formula, space group, case, theory, remark, result, measured
CuInSn, "R-3m, rhombohedral", "(11-20)-oriented surface, 4.5 Å film", vdW-DF-cx, -, calculated Eg 0.00 eV, -
Ga2Mg3Y6Zn, "Cm, monoclinic", -, DFT-HSE06, -, V/N 24.9 Å3/atom, -
MgHg3Se2Te2, Pmm2, "neutral Cu interstitial, 32-atom cell, from the pure elements", DFT-r2SCAN, -, formation energy 1.34 eV, -
TaCrGe, -, "(10-10) film, about 12 Å thick (on the ordered crystal's own axes), with W for the outermost Ta", DFT-PBEsol, -, work function φ 4.66 eV, -
BiO8Sc2W, "Cmmm, orthorhombic", "(010)-oriented surface, 3.4 Å film", DFT-PBEsol, doubtful, work function φ 5.70 eV, -
BGa3InP5, "R3m, rhombohedral", "(11-20)-oriented surface, 3.8 Å film", HISS, -, IP 6.10 eV, -
Al4Co2Cu, "I4/mmm, tetragonal", -, EAM (force field), -, frequency of the lowest Γ-point optical mode (negative values denote imaginary frequencies) 85.37 cm^-1, -
ClLuMoO4, "P-1, triclinic", "(001)-oriented surface, 13.0 Å film", DFT-PBEsol, -, IP 8.00 eV, -
AgIn5Ni2Pd2, "P3m1, trigonal", "(11-20)-oriented surface, 8.8 Å film", MACE-MPA-0 (machine-learned potential), -, γ_surf 0.78 J m⁻², -
AgHg2AlSe4, I-42m, -, DFT-PBEsol, without LO-TO splitting, highest-frequency Γ mode without LO–TO splitting 335 cm^-1, -
CuTa2O6, Immm, "W substituting for Ta, 1 in 8", EV93, -, net spin magnetisation per cell 3 μ_B; maximum site-projected spin moment 0.504 μ_B, -
InNTi2 MAX phase, -, "Cd_In center, 1 in 8", DFT-r2SCAN, -, substitutional energy 0.25 eV, -
TaRhCu4, F-43m, -, MACE-MPA-0 (machine-learned potential), -, V/N 12.8 Å3/atom, -
Ti5Sn, -, "(100) film, about 8 Å thick", DFT-PBEsol, -, work function φ 4.06 eV, -
Fe3Ni2, "Pmna, orthorhombic", -, DFT (LDA), -, magnetic moment 1.80 Bohr magnetons per atom, "Fe0.6Ni0.4 (alloy, Fm-3m): saturation moment per atom 1.673 μB (5 K, SQUID magnetometry)"
ZrPdIn2, Cmcm, -, DFT-r2SCAN, -, heat of formation -0.49 eV/atom, -
Fe3MnNi3Pt, "Imm2, orthorhombic", -, HISS, -, calculated Eg 0.00 eV, -
Ba3Fe2O9Ru, "P-3m1, trigonal", -, r2SCAN+rVV10, -, magnetic moment 0.79 Bohr magnetons per atom, -
CScSeY, "P6_3mc, hexagonal", -, DFT-HSE06, -, density of states within about 0.4 eV of the Fermi energy 0.021 states/eV per atom, -
hcp Ba, P63/mmc, "(10-10) surface, 15.0 Å film", DFT (LDA), -, work function φ 2.64 eV, "Ba (bcc, Im-3m): work function 2.52 eV"
MoNi8V, "P4/m, tetragonal", -, DFT-HSE06, -, bulk modulus B 237 GPa, -
Cu2GaInSe2Te2, "C2, monoclinic", "(100)-oriented surface, 14.7 Å film", PET-OMAD-S (machine-learned potential), -, γ_surf 0.55 J m⁻², -
Cu3Mg2Pd3, "Pmmm, orthorhombic", "Zn_Cu center (next to 4 Cu, 4 Mg and 4 Pd), 1 in 12", DFT-HSE06, doubtful: it includes the strain energy of another functional's geometry, substitutional energy -0.26 eV, -
Sn5S6Se4, C2/m, "sheet, 2 layers", HISS, -, IP 7.06 eV, -